With PET-OMAD-S (machine-learned potential), we obtain for As1 In3 P1 Sb1 (Cm, monoclinic) a formation energy of -0.14 eV atom⁻¹. Calculations on 2H-InAs (101̄0) (11.3 Å film) with hybrid DFT (HSE06) yield a valence band maximum below the vacuum level of 5.24 eV. Experimentally, InAs (F-43m) has an ionisation energy of 5.31 eV (photothreshold). With DFT (r2SCAN), we obtain for P3 Sn1 (101̄1) (R3̄m, rhombohedral) (10.9 Å film) a work function Φ of 4.49 eV. With hybrid DFT (HSE06), we obtain for In1 N1 a theoretical direct gap Eg,dir of 0.849 eV. When In1 N1 (P63mc) is measured, the band gap is 0.7 eV (photoluminescence). Calculations on a nanosheet of Mo1 Se1 Te1 (P6₃mc, hexagonal) (2 layers) with PET-OMAD-S+D3(BJ) (machine-learned potential) yield a cleaving energy of 1.05 J m-2. With DFT-PBEsol, we obtain for InGaO3 (Cm) a length of lattice vector a of 12.20 Å, a unit cell dimension b of 3.177 Å and a c lattice constant of 6.423 Å. With PET-MAD-S 1.6 (machine-learned potential), we obtain for ordered CdSe₀.₅S₀.₅ (P4̄m2, tetragonal) a G_Hill of 14.97 GPa, a Young's modulus (Voigt–Reuss–Hill average) of 41.14 GPa, a formation energy referenced to the F4̄3m phases of CdSe and CdS of 4.526 meV per atom, an isotropic Poisson ratio (VRH) of 0.374, an aggregate compressional wave velocity VP of 3.796 km s⁻¹ and a transverse acoustic velocity vT in polycrystalline form of 1.704 km s⁻¹. Calculations on a nanosheet of Hf1 Pt1 S4 with DFT (LDA) yield a conduction band minimum below the vacuum level of 5.05 eV. Calculations on a Co atom occupying an Al lattice site in ordered Sc₀.₆In₀.₂Al₀.₂N (R3m, rhombohedral) (1 in 4) with DFT (r2SCAN) (remark: doubtful: it includes the strain energy of another functional's geometry) yield an energy of substitution of 2.99 eV. With DFT-PBEsol, we obtain for Ba1 Mg2 Pb2 (100) (P4/nmm, tetragonal) (9.9 Å film) an average nearest-neighbour interatomic distance of 3.047 Å, a separation of the film's two opposite outermost atomic planes of 7.906 Å and a min. internuclear distance of 2.820 Å. Calculations on Cr1 N3 Ti2 (Immm, orthorhombic) with DFT-PBEsol yield a length of lattice vector a of 2.953 Å, a unit cell dimension b of 4.170 Å, a c lattice constant of 8.768 Å, a density ρ of 5.836 g/cm³, an average nearest-neighbour interatomic distance of 2.055 Å and a min. internuclear distance of 2.049 Å. Calculations on Al1 N3 Sc2 (101̄0) (P3̄m1, trigonal) (5.4 Å film) with PW91 (remark: doubtful: it includes the strain energy of another functional's geometry) yield a γ_surf of 2.39 J m-2. Calculations on Hf1 Se1 Te1 (P3m1, trigonal) with PBE+D3(BJ) yield a length of lattice vector a of 3.793 Å, a c lattice constant of 6.364 Å, a density ρ of 8.064 g/cm³, an average nearest-neighbour interatomic distance of 2.734 Å and a mean layer spacing of 6.364 Å. Calculations on Cd1 La2 Si1 (010) (Amm2, orthorhombic) (4.5 Å film) with DFT-PBE yield a DOS within ~0.2 eV of EF of 1.271 states/eV per atom. With PW91, we obtain for Ag2 Co1 Cu1 (010) (C2/m, monoclinic) (6.7 Å film) a theoretical energy gap of 0.00 eV. Calculations on substitutional Si in rhombohedral Sb (1 in 32) with DFT (r2SCAN) (remark: doubtful) yield a DOS within ~0.4 eV of EF of 0.152 states/eV per atom. Calculations on a nanosheet of ordered In₀.₅Ga₀.₅Se (P3̄m1, trigonal) (1 layer) with DFT (LDA) yield a formation energy of -0.45 eV atom⁻¹. With DFT (LDA), we obtain for a (001) film of Ag (about 8 Å thick, with Co for the outermost Ag) a work function Φ of 4.33 eV. With PET-OMat-S (machine-learned potential), we obtain for H4 Li2 Pd1 (101) (I4/mmm, tetragonal) (7.4 Å film) a γ_surf of 0.25 J m-2. With hybrid DFT (HSE06), we obtain for Mn1 S1 (R3̄m, rhombohedral) a theoretical widest band gap in the vicinity of the Fermi level of 2.609 eV, a theoretical energy of the lowest unoccupied state relative to the highest occupied state of 2.609 eV and a maximum local spin moment of 4.384 μ_B. In experiments on Mn1 S1 (α, Fm-3m), the ordered moment is 5 μB (for Mn, 4.2 K). With DFT-PBE, we obtain for rutile-type VF₂ (001) (4.9 Å film) a theoretical energy gap of 0.00 eV. With DFT-PBEsol, we obtain for ordered Ta₀.₅Nb₀.₅Ru (P4/mmm, tetragonal) a compression modulus of 255 GPa. With hybrid DFT (HSE06), we obtain for Pb3 S1 Se1 Te1 (P3m1, trigonal) a theoretical widest band gap in the vicinity of the Fermi level of 0.933 eV and a theoretical energy of the lowest unoccupied state relative to the highest occupied state of 0.933 eV. With PET-OMat-S (machine-learned potential), we obtain for Ir2 O8 Ru1 W1 (P2/m, monoclinic) a G_Hill of 96.61 GPa, a Young's modulus (Voigt–Reuss–Hill average) of 257.3 GPa, a highest zone-center phonon frequency of the computed cell of 723.4 cm⁻¹ and a formation energy referenced to the P2/m phases of WRu₃O₈ and WIr₃O₈ of -8.521 meV per atom. With AM05, we obtain for Si1 V1 Zr1 (100) (P4/nmm, tetragonal) (11.1 Å film) a work function Φ of 3.86 eV. Calculations on the (11-20) surface of GaAlSb2 (R3m) (4.4 Å film) with revPBE yield a valence band maximum below the vacuum level of 4.72 eV. Calculations on PtCoO₂ delafossite (112̄0) (4.3 Å film) with DFT-PBE yield a γ_surf of 1.60 J m-2. With HSE06@PBE, we obtain for the (010) surface of In2Ga3P5 (Cm) (6.0 Å film) a theoretical energy gap of 1.24 eV. Experiment gives Ga0.6In0.4P (alloy, F-43m) an optical gap of 1.85 eV (continuous film 3-3.5 nm thick on GaP(111), ion-implanted and annealed, light absorption edge extrapolation). Calculations on a neutral Ge vacancy (site 1 of 2) in Ge (P43212) (24-atom cell, from the pure elements) with DFT-PBE yield an E_f of 1.88 eV. With DFT-PBEsol, we obtain for Ge1 Ir1 Pt1 Si1 (Pmn2₁, orthorhombic) a V/N of 15.0 Å³/atom. Calculations on BiSb3Se3Te3 (Cm) with DFT-PBEsol (remark: doubtful: it includes the strain energy of another functional's geometry) yield a formation energy referenced to the C2/m phases of Sb₄Se₃Te₃ and Bi₄Se₃Te₃ of -0.059 meV per atom. Calculations on ordered Cd₀.₅Zn₀.₅Te (110) (I4̄2d, tetragonal) (11.1 Å film) with DFT-PBEsol yield a γ_surf of 0.31 J m-2.